First-principles data

Within DFT (PBEsol), GaB5As6 (Pmm2) (remark: doubtful: the gap is so narrow that the bands may be inverted) is found to have a directionally averaged hole effective mass (harmonic mean) of 0.274 m₀. Within PBE+D3(BJ), monoclinic MoReS2Se2 (#8) (-0.8% uniaxial strain along [010]) is found to have a volume of 18.2 Å^3/atom. Within DFT (PBE), rhombohedral Al5As5Ga2Sb2 (#160) is found to have a calculated band gap of 0.36 eV. hexagonal ordered Ti2Ge0.5Si0.5 (#187) was studied in MACE-MPA-0 (machine-learned potential), where its GH equals 72.40 GPa, its E_VRH equals 188.7 GPa, its elastic stiffness c11 equals 276.7 GPa, its elastic stiffness c12 equals 161.6 GPa, its elastic stiffness c13 equals 72.83 GPa and its elastic stiffness c33 equals 282.4 GPa. rhombohedral ordered Mg0.75Zn0.25O (#166) (-2.25% biaxial strain in the (10-10) plane) was studied in DFT (PBEsol) (remark: doubtful), where its mean in-plane stress (negative in compression) equals -8.724 GPa. CuO (P42/mmc) (-1.5% biaxial strain in the (001) plane) was studied in DFT (PBE), where its relative change in the (001) interplanar spacing equals 1.175 %. Within SevenNet-l3i5 (machine-learned potential), cubic NbO3Sr is found to have a volume of 13.7 Å^3/atom. In experiments on NbO3Sr (Pnma), the volume is 13.07 Å³/atom (diffraction). Within DFT-LDA, AuIn (P3m1) (remark: doubtful: it includes the strain energy of another functional's geometry) is found to have a ΔEf of -0.02 eV per atom. When AuIn (phase not stated) is measured, the formation enthalpy is -10.8 kcal/mol (298.15 K). wurtzite ClLi was studied in PET-OMat-S (machine-learned potential), where its GH equals 9.06 GPa, its E_VRH equals 24.20 GPa, its elastic stiffness c11 equals 36.57 GPa, its elastic stiffness c12 equals 19.55 GPa, its elastic stiffness c13 equals 17.61 GPa and its elastic stiffness c33 equals 37.74 GPa. Measurements on ClLi (NaCl structure, Fm-3m) find a shear modulus of 19.23 GPa (polycrystal, 298 K, Voigt-Reuss-Hill average of single-crystal constants, from single-crystal elastic constants) and a Young's modulus of 47.97 GPa (polycrystal, 298 K, Voigt-Reuss-Hill average of single-crystal constants, from single-crystal elastic constants). Within PET-MAD-S 1.6 (machine-learned potential), hexagonal NV (#186) (+0.5% biaxial strain in the (0001) plane) is found to have a total energy per atom referenced to zero strain of 0.352 meV/atom and a mean in-plane stress (negative in compression) of 1.061 GPa. tetragonal Co9NbTaTi (#99) was studied in PET-OMAD-S (machine-learned potential), where its volume equals 11.3 Å^3/atom. Within DFT (PBEsol), tetragonal CuNiTi2 (#123) is found to have a ΔEf of -0.20 eV per atom. Within DFT (PBE), MnZn4 (Im-3m) (remark: not the ground state) is found to have a net spin moment of 0.00 μ_B/atom. rhombohedral CrFeGe2Rh4 (#166) was studied in DFT (PBEsol), where its net spin moment equals 0.96 μ_B/atom. tetragonal SiTi2V (#123) was studied in PET-OMat-S (machine-learned potential), where its lowest zone-center optical phonon frequency (negative if imaginary) equals 169.2 cm-1. Within DFT-LDA, orthorhombic Al2Co (#63) (on the lattice of TiAl2) is found to have an electronic density of states near the Fermi level (within about 0.2 eV) of 0.580 states/eV per atom.